We ran r2SCAN+rVV10 on cubic AcSb (space group Fm3̄m) and found that its density is 7.46 g/cm³, its decomposition energy ΔEd (compound minus competing phases) is -331 meV/atom, its cohesion energy is 4.82 eV atom⁻¹ and its electronic density of states at the Fermi level N(EF) is 0.02 per eV per atom.
When tetragonal PbICl (lead chloride iodide) (space group P4/nmm) is calculated with r2SCAN, of the electrons alone, at long wavelengths, the optical birefringence is 0.098 and the RI is 2.570.
When KWO2N (space group Pma2) is calculated with r2SCAN+rVV10, the magnetization M is 0.00 μB/atom.
When ScTiN2 (space group I41/amd) is calculated with GGA-PBEsol, the cell volume per atom is 10.1 Å^3/atom.
We ran r2SCAN+rVV10 on α-lithium aluminum hydride (space group P2₁/c) and found that its cell volume per atom is 11.0 Å^3/atom. Experimentally, LiAlH4 (P21/c) has a volume of 11.47 Å³/atom (diffraction).
When orthorhombic InSr₂N (space group Cmcm) is calculated with GGA-PBEsol, the ΔHf is -0.57 eV atom⁻¹.
When Ag2Te3 (space group P21212) is calculated with r2SCAN, of the electrons alone, at long wavelengths, the optical birefringence is 0.344 and the RI is 4.120.
We ran r2SCAN+rVV10 on orthorhombic AgGe₂SbTe₄ (space group Cmmm) and found that its width of the photon-energy range with indefinite permittivity is 0.00 eV, its chroma √(a*² + b*²) is 3, its lightness L* is 90, its CIELAB red–green component is -1, its CIE b* is -3 and its solar-weighted absorptance of a planar surface is 27 %.
We ran r2SCAN, at 300 K with vibrations on NaCl-type strontium oxide and found that its V(300 K) from r2SCAN with phonon contributions is 17.41 Å^3/atom. As measured, it has a volume of 17.18 Å³/atom (diffraction).
When tetragonal Pd₂Sb (space group I4/mmm) is calculated with r²SCAN, the magnetization M is 0.00 μB/atom.
We ran r2SCAN+D4 on orthorhombic Hg₂AsI (space group Pmma) and found that its electron DOS mass is 0.10 m_e, its minimum CB to CB+1 separation ΔE_min around the CBM is 0.87 eV, its lightest principal electron mass is 0.05 m_e, its largest principal value of the conduction-band effective mass tensor is 0.18 m_e, its vertical energy gap from the conduction band edge to the next band up is 0.98 eV and its density of states effective mass of holes mdh is 2.66 m_e.
When orthorhombic InK₂Br₃ (space group Cmcm) is calculated with HSE, the theoretical band gap Eg is 2.15 eV.
When orthorhombic Cu₂CaNaO₄ (space group Amm2) is calculated with rev-vdW-DF2, the ΔHf is -1.47 eV atom⁻¹.
When hexagonal GaZnCa (space group P6̄m2) (wavelength: 633, thickness: 10) is calculated with PBEsol, for the best-conducting or the mean polarisation, the lowest plasmon excitation energy (polarization-averaged or polarized along the best-conducting direction) is 12.03 eV.
When pyrite-type OsS2 (space group Pa-3) is calculated with r²SCAN, the static dielectric constant ε0 is 19.0.
We ran evGW0 from r2SCAN on cubic ScSr₂AsO₆ (space group Fm3̄m) and found that its evGW0 direct band gap is 6.62 eV.
When orthorhombic ScGe₂ (scandium digermanide) (space group Cmcm) is calculated with GGA-PBEsol, the magnetization M is 0.00 μB/atom.
We ran r²SCAN on CaGaAsF (space group R-3m) and found that its theoretical lowest direct bandgap is 1.71 eV.
We ran r2SCAN, quasi-harmonic to first order on tetragonal ordered Cs₀.₅K₀.₅MgF₃ (space group P4/mmm) and found that its r2SCAN-calculated average linear thermal expansivity at T = 300 K is 20.1 ppm/K, its average Grüneisen parameter at 300 K (r2SCAN) is 1.63 and its αV BT (300 K, r²SCAN) is 4.29 MPa/K.
When ScMnFe4 (space group F-43m) is calculated with r²SCAN, the density is 6.39 g/cm³, the cohesion energy is 4.33 eV atom⁻¹ and the electronic density of states at the Fermi level N(EF) is 1.285 per eV per atom.
We ran Boltzmann equation in PET-MAD, on a structure that the potential relaxed and DFT didn't on monoclinic Pd₂CaLi₂O₄ (space group C2/m) (temperature: 300) and found that its orientationally averaged κph at T = 300 K from the BTE with MLIP force constants is 12.28 W m-1 K-1, its lattice contribution to the thermal conductivity at 300 K, maximum over all directions (Boltzmann transport, machine-learnt potential) is 23.83 W m-1 K-1, its lattice thermal conductivity along the least conductive direction at 300 K (BTE, machine-learned potential) is 4.48 W m-1 K-1, its lattice thermal conductivity anisotropy ratio κ_max/κ_min at 300 K (BTE, machine-learned potential) is 5.32, its mean phonon thermal conductivity κph at 300 K for isotopically pure material (Boltzmann transport, machine-learned force field) is 12.68 W m-1 K-1 and its avg. phonon linewidth/frequency (300 K, BTE, ML potential) is 2.1 %.
When RbBiCl2F2 (space group P21/m) is calculated with r2SCAN+rVV10, the cell volume per atom is 25.4 Å^3/atom.
When LiNiN (space group P-6m2) is calculated with r²SCAN, the ΔHf is -0.08 eV atom⁻¹.
We ran r²SCAN on rhombohedral CuNa₂SbCl₆ (space group R3) and found that its electronic dielectric constant is 3.52.